Task: estimate the MS2 result for GeF2 (Fm-3m, No. 225).
Answer: volume 13.4 Å³/atom
In experiments on GeF2 (P212121), the volume is 16.73 Å³/atom (diffraction).

Q: What does MACE-MPA-0 (machine-learned potential) give for Ba2FeNbO6 (P4/mmm, No. 123) (Amm2 symmetry before relaxation)?
A: The volume is 14.0 Å³/atom.

Task: estimate the rigid-ion Morse (force field) result for CaZnO2 (R-3m, No. 166).
Answer: volume 11.3 Å³/atom

Q: What does EAM (force field) give for B2 AuMg?
A: The volume is 19.1 Å³/atom.
When AuMg (Pm-3m) is measured, the volume is 17.48 Å³/atom (diffraction).

Q: What does PET-OMat-S (machine-learned potential) give for Hf2ZrNbO8 (Pmm2) (-1% biaxial strain in the (001) plane)?
A: The volume is 11.1 Å³/atom.

Q: What does rigid-ion Morse (force field) give for MgZn3O4 (I-42m, No. 121) (biaxially strained by +2.4% in the (001) plane)?
A: The volume is 11.8 Å³/atom.

Task: estimate the rigid-ion Morse (force field) result for HT-clinoenstatite MgSiO3 (biaxially strained by -1% in the (010) plane).
Answer: volume 10.9 Å³/atom
When unstrained MgSiO3 (Pbca) is measured, the volume is 10.39 Å³/atom (diffraction).

Task: estimate the GGA-PBEsol result for GdNi5 (P6/mmm, No. 191).
Answer: volume 13.1 Å³/atom
Experiment gives it a volume of 13.79 Å³/atom (diffraction).

Q: What does SevenNet-0 (machine-learned potential) give for GeSiN2O (Cm, No. 8)?
A: The volume is 13.1 Å³/atom.

Task: estimate the PET-OMat-S (machine-learned potential) result for Zr3Si3N8 (R3, No. 146).
Answer: volume 12.0 Å³/atom

Task: estimate the GGA-PBEsol result for WMoO6 (P21).
Answer: volume 13.8 Å³/atom

Q: What does GGA-PBE give for CuScO2 (P4/mmm, No. 123)?
A: The volume is 10.7 Å³/atom.
Experiment gives CuScO2 (P63/mmc) a volume of 12.78 Å³/atom (200 K, diffraction).

Q: What does LAK give for RhNiAs (P4/nmm, No. 129)?
A: The volume is 13.7 Å³/atom.
Experiment gives RhNiAs (P4/nmm) a volume of 13.05 Å³/atom (diffraction).

Q: What does PET-OMAD-S (machine-learned potential) give for Y5Ni2Bi (I4/mcm, No. 140) (biaxially strained by +2.4% in the (001) plane)?
A: The volume is 24.5 Å³/atom.

Q: What does BLYP give for Ba2ZrSnO6 (P4/mmm, No. 123) (ordered, space group P4/mmm, 33% unlike pairs)?
A: The volume is 15.6 Å³/atom.

Task: estimate the r²SCAN+D3(BJ)-ATM result for BiNbC2 (P63mc) (at 0.5 GPa).
Answer: volume 19.0 Å³/atom

Task: estimate the GGA-PBE result for Cd4S3Se (Pmm2, No. 25).
Answer: volume 26.9 Å³/atom

Q: What does SevenNet-0 (machine-learned potential) give for Pb3SSe2 (C2/m) (+1.2% biaxial strain in the (001) plane)?
A: The volume is 29.3 Å³/atom.

Task: estimate the r2SCAN meta-GGA result for Hf3NbO8 (Pm-3m, No. 221) (biaxially strained by +1.5% in the (001) plane).
Answer: volume 10.8 Å³/atom

Task: estimate the PET-OMAD-S (machine-learned potential) result for YSc2AlN4 (P2/m, No. 10).
Answer: volume 11.4 Å³/atom

Task: estimate the PET-MAD-S 1.6 (machine-learned potential) result for PtNi3GeSi3 (Pm) (+3% biaxial strain in the (010) plane).
Answer: volume 13.3 Å³/atom

Q: What does GGA-PBE give for In8SeSTe6 (Cmm2) (at 1 GPa)?
A: The volume is 31.0 Å³/atom.

Task: estimate the PET-OMat-S (machine-learned potential) result for chalcopyrite AgGaS2 (biaxially strained by +2% in the (001) plane).
Answer: volume 22.3 Å³/atom
In the lab, unstrained AgGaS2 (I-42d) shows a volume of 21.15 Å³/atom (diffraction).

Task: estimate the PET-OMAD-S (machine-learned potential) result for HfWO5 (Cm) (+1% biaxial strain in the (100) plane).
Answer: volume 14.3 Å³/atom

Task: estimate the r2SCAN meta-GGA result for Mg4Zn3O7 (R-3m, No. 166) (uniaxially strained by -1.5% along [1-100]).
Answer: volume 9.4 Å³/atom

Q: What does GGA-PBEsol give for CoPdSi4 (R-3m, No. 166) (uniaxially strained by -3% along [0001])?
A: The volume is 13.9 Å³/atom.

Task: estimate the SevenNet-0 (machine-learned potential) result for Ti2V2Mn2FeCo (P4mm, No. 99) (uniaxially strained by +1% along [001]).
Answer: volume 12.4 Å³/atom

Task: estimate the Stillinger-Weber (force field) result for ZnHgSTe (R3m, No. 160).
Answer: volume 26.6 Å³/atom

Task: estimate the SevenNet-0 (machine-learned potential) result for Bi2FeAlO6 (R3, No. 146) (uniaxially strained by +1.2% along [1-100]) (remark: not the ground state).
Answer: volume 12.0 Å³/atom

Task: estimate the MACE-MPA-0 (machine-learned potential) result for NaLiB2O4 (I-4, No. 82) (ordered, space group I-4, 33% unlike pairs).
Answer: volume 8.2 Å³/atom

Task: estimate the GGA-PBEsol result for Bi2O2Se (I4/mmm, No. 139) (uniaxially strained by -0.8% along [001]).
Answer: volume 18.1 Å³/atom
As measured, unstrained Bi2O2Se (I4/mmm) has a volume of 18.49 Å³/atom (diffraction).

Q: What does GFN1-xTB (tight binding) give for SiC (Pmma)?
A: The volume is 11.6 Å³/atom.
In experiments on SiC (24-layer polytype, R3m), the volume is 10.37 Å³/atom (diffraction).